Simulation summary

* Sr8As2P3 (space group Cmmm): r2SCAN+rVV10 volume 31.6 Å^3/atom
* TaGeSi (space group P4/nmm): r2SCAN N(E_F) including spin-orbit coupling 0.41 per eV per atom
* SnMgSr (space group P4/nmm): r2SCAN σ_abs/V for a small spherical nanoparticle in water at λ = 400–700 nm 10 μm²/μm³, σ_abs/V for a small spherical nanoparticle in water at λ = 700–1350 nm 1.1 μm²/μm³
* C5H4Br2CuN (space group P21/c): r2SCAN+rVV10 energy above the convex hull 288 meV atom⁻¹, cohesive energy of the solid 4.64 eV per atom, crystal density 2.93 g/cm^3
* C8H12BrN3O3S (space group P21): r2SCAN non-SOC r2SCAN band gap 3.00 eV
* CaSiB2O6 (space group R-3): r2SCAN volume 9.4 Å^3/atom
* CsCuHfTeSe2 (space group P21/m): r2SCAN+rVV10 VBM-referenced center of mass of the occupied Te 5s partial DOS -11.25 eV, per-atom electron population of the occupied Te(5p) states 4.7, VBM-referenced center of mass of the occupied Te 5p partial DOS -2.62 eV, per-atom electron population of the occupied Se(4p) states 4.8, VBM-referenced center of mass of the occupied Se 4p partial DOS -3.28 eV
* IrSr3O6 (space group R-3): r2SCAN shifted to the HSE06 gap n(0) 2.15, high-frequency dielectric constant ε_∞ 4.62, n at 589 nm 2.42, double refraction at long wavelengths 0.067, double refraction for 589 nm light 0.153, absorption threshold for vertical transitions at α = 1 μm⁻¹ 2.26 eV
* Sn3In8Sr3 (space group Immm): r2SCAN σ_abs/V for a small spherical nanoparticle in water at λ = 400–700 nm 11 μm²/μm³, σ_abs/V for a small spherical nanoparticle in water at λ = 700–1350 nm 3.6 μm²/μm³
* SrY2O4 (strontium yttrium oxide) (space group Pnma): HSE06 theoretical VBM–CBM gap 5.31 eV [experiment: band gap 6.1 eV (vacuum-ultraviolet reflectance)]
* La2(HPO3)3·H2O (space group C2/c): r2SCAN volume 12.2 Å^3/atom
* MoCa2O4 (space group Pbca): r2SCAN+U unsigned quadrupole coupling constant (QCC) of Mo 3.94 MHz, Mo NQR frequency ν_NQR (highest line) 1.05 MHz
* LaCuSn2 (space group Cmcm): r2SCAN ħω_p 2.98 eV, root-mean-square Fermi velocity 5.62 ×10⁵ m/s, electrical resistivity times electron MFP 35.0 ×10⁻¹⁶ Ω m², minimum plasma frequency 2.11 eV, largest principal plasma frequency 3.36 eV, resistivity × MFP along the best axis 29.3 ×10⁻¹⁶ Ω m²
* AuRhBa3 (space group P21/m): r2SCAN formation energy per atom -0.42 eV per atom
* Ru6PdP4 (space group P-6m2): r2SCAN formation energy per atom -0.45 eV per atom
* Ca2Rh3GaGe4 (space group P-4m2): r2SCAN per-atom electron population of the occupied Rh(4d) states 8.5, DOS-weighted average of E − E_F over occupied Rh 4d states -2.69 eV, per-atom electron population of the occupied Ga(4s) states 1.1, DOS-weighted average of E − E_F over occupied Ga 4s states -7.29 eV, per-atom electron population of the occupied Ga(4p) states 2.3, DOS-weighted average of E − E_F over occupied Ga 4p states -4.31 eV
* MoNaKO4 (space group P21/m): r2SCAN formation energy per atom -2.20 eV per atom
* AlGa3Cu4La2 (space group P-4m2): r2SCAN σ_abs/V for a small spherical nanoparticle in water at λ = 400–700 nm 22 μm²/μm³, σ_abs/V for a small spherical nanoparticle in water at λ = 700–1350 nm 5.7 μm²/μm³
* Ba2K4GeP4 (space group Cc): r2SCAN+rVV10 shifted to the HSE06 gap theoretical excess of the optical onset over the energy gap 0.19 eV, absorption threshold for vertical transitions at α = 10 μm⁻¹ 2.36 eV, optical absorption coefficient for vertical transitions at a wavelength of 589 nm 7.8 per μm, theoretical maximum power conversion efficiency of a 0.5 μm thick solar cell from direct absorption 28.0 %
* Rh3Sr2Ge5 (space group Ibam): r2SCAN formation energy per atom -0.68 eV per atom
* Rh4SmB4 (space group P42/nmc): r2SCAN 450 nm reflectance 53 %, 550 nm reflectance 51 %, 633 nm reflectance 52 %, 650 nm reflectance 54 %
* NpScLaO6 (space group P-31c): r2SCAN net magnetization 0.086 T
* CdCa2SrBr8 (space group P2/m): r2SCAN+rVV10 m*_h (11° off [101]) 2.5 m_e, m*_h (14° off [10−1]) 7.1 m_e, m_h* (∥ b) 10 m_e
* ZnSe2O5 (space group Pbcn): r2SCAN shifted to the HSE06 gap refractive index n_a at 589 nm 2.03, RI at 589 nm (along b) 2.07, refractive index at 589 nm for light polarized along c 1.99